Calculated properties

## rhombohedral Al7P2BiSb4 (R3m)
HSE06 hybrid DFT results
calculated band gap: 0.51 eV

## triclinic ordered Mg1.5Zn0.5PbS2Se (P1)
r2SCAN meta-GGA results
hole mass (harmonic mean over directions): 1.410 m_e

## CrAl (I41/amd)
DFT (PBEsol) results
density: 4.725 g/cm³
mean distance to the nearest neighbour: 2.489 Å
lattice constant a: 3.511 Å
lattice constant c: 18.01 Å
mean distance from the Al site to its 2 nearest neighbours: 2.489 Å

## monoclinic AlHfTi2N4 (P2/m)
PET-OMat-S (machine-learned potential) results
lowest optical phonon at the zone centre (negative if imaginary): 150.3 cm⁻¹

## monoclinic perfluoropentacene (C22F14) (P2_1/c)
rVV10 results
hole mass (harmonic mean over directions): 2.068 m_e

## AlInSi2O6 (P312)
HSE06+D3 results
density: 3.744 g/cm³
mean distance to the nearest neighbour: 1.761 Å
lattice constant a: 5.026 Å
lattice constant c: 5.961 Å
mean distance from the O site to its first shell of neighbours: 1.677 Å

## cubic Ti6Ga2S (Fm-3m)
optB88-vdW results
remark: doubtful: the gap is so narrow that the bands may be crossed or inverted
calculated smallest direct gap: 0.179 eV

## Mg2CdGeS4 (Cm)
r²SCAN+rVV10 results
remark: doubtful: two programs disagree under rev-vdW-DF2
shortest distance from Ge to its first shell of neighbours: 2.462 Å

## orthorhombic PdPtSi2 (Pmc2_1)
HISS results
density of states within about 0.2 eV of the Fermi level: 0.216 states/eV per atom

## rhombohedral IrCo2NiAl4 (R-3m)
DFT-LDA results
density of states within about 0.2 eV of the Fermi level: 0.619 states/eV per atom
spin polarisation near the Fermi level: 2.01 %
largest spin moment on one atom: 0.301 μB

## simple cubic phosphorus, under 10 GPa
r²SCAN+D3(BJ) results
lattice constant a: 2.363 Å
density: 3.896 g/cm³
mean distance to the nearest neighbour: 2.363 Å
shortest distance from P to its first shell of neighbours: 2.363 Å
longest distance from P to its first shell of neighbours: 2.363 Å
change in volume: -6.445 %
expt.: P (cubic P4, I-43m) at ambient pressure: density = 1820 kg/m³, or 1.82 g/cm³ (298 K)

## tetragonal Pb2TiO4 (I4/mmm)
DFT (PBEsol) results
calculated smallest direct gap: 1.377 eV

## cubic cadmium oxide (CdO) (Fm-3m), ε_biax = -1% in the (001) plane
revTPSS results
volume: 13.1 Å³ per atom
expt.: unstrained CdO (Fm-3m): volume = 12.95 Å³/atom (diffraction)

## orthorhombic Fe3CoPtNi7 (Pmmm), (001) in-plane biaxial strain of +1%, no out-of-plane cell relaxation
r2SCAN meta-GGA results
net magnetic moment: 1.37 μB per atom

## tetragonal Pb2AlTaO6 (P4/mmm), fixed Pb2FeTaO6 cell
DFT (PBEsol) results
median energy of the optical transitions: 5.756 eV

## monoclinic C18H8N4O2 (C2/m), under 2 GPa
rVV10 results
hole mass (harmonic mean over directions): 1.695 m_e

## C4H6N4O3Se2 (P-1)
rVV10 results
remark: doubtful
hole mass (harmonic mean over directions): 5.418 m_e

## monoclinic PdAuCu3 (C2/c)
r2SCAN meta-GGA results
volume: 13.4 Å³ per atom

## orthorhombic PbSi5Ge6 (C222)
PET-OMat-S (machine-learned potential) results
formation energy: 0.11 eV per atom

## orthorhombic LaTaN2O (Fmmm), relaxed from C2/m
DFT (PBEsol) results
onset of strong absorption (10 per μm): 1.485 eV
reflectance at 589 nm: 33.45 %
refractive index at 589 nm: 3.489
extinction coefficient at 589 nm: 0.907
refractive index at 193 nm: 2.417
extinction coefficient at 193 nm: 1.255

## orthorhombic ordered Mg0.5Hg0.5Te (Pmn2_1), under uniaxial strain of -0.75% in the [010] direction
vdW-DF2 results
hole mass (harmonic mean over directions): 0.400 m_e

## YPd5Al4 (P4/mmm)
PET-OMat-S (machine-learned potential) results
remark: without LO-TO splitting
highest zone-center phonon frequency: 308 cm⁻¹

## cubic Mn6PtAl (Pm-3)
HSE06 hybrid DFT results
remark: doubtful: it includes the strain energy of another functional's geometry
formation energy: -0.03 eV per atom

## trigonal RbCrSe2O8 (P-3)
HSE06 hybrid DFT results
remark: doubtful
hole mass (harmonic mean over directions): 6.071 m_e

## hexagonal CoAl3 (P6_3/mmc), under uniaxial strain of +2.25% in the [0001] direction
r2SCAN meta-GGA results
density of states within about 0.2 eV of the Fermi level: 0.190 states/eV per atom
energy relative to the unstrained cell: 6.101 meV/atom
uniaxial stress, positive in tension: 6.122 GPa

## C10H9N3 (P-1), at 1 GPa
optB88-vdW results
calculated smallest direct gap: 2.691 eV

## rhombohedral Ca4HgSe5 (R-3m)
DFT (PBEsol) results
mean electron effective mass: 0.63 electron masses

## orthorhombic SiNiGe (Pnma)
LAK results
remark: doubtful: it includes the strain energy of another functional's geometry
formation energy: 0.10 eV per atom

## In2SnGeTe4 (P2/m)
PET-OMat-S (machine-learned potential) results
remark: without LO-TO splitting
highest zone-center phonon frequency: 132 cm⁻¹

## rhombohedral Pb2MgSn2S5 (R-3m)
TPSS results
density of states within about 0.2 eV of the Fermi level: 0.019 states/eV per atom

## hexagonal LaCu2Ga (P6_3/mmc)
BEEF-vdW results
volume: 20.1 Å³ per atom

## tetragonal TiNi2Ga (P4/mmm)
BEEF-vdW results
lowest optical phonon at the zone centre (negative if imaginary): 140.2 cm⁻¹